Simulation summary

formula & space group & case & method & computed band gap [eV] & experimental value \\
\hline
trigonal ordered In$_{0.5}$Al$_{0.5}$P & P3m1 & P3m1 ordering, 33% unlike pairs & HSE06 hybrid DFT & 1.96 & In0.5Al0.5P (alloy, F-43m): smallest direct gap 2.69 eV (film, 5 K) \\
orthorhombic ordered Ge$_{0.4}$Si$_{0.6}$ & Imm2 & - & optB88-vdW & 0.54 & - \\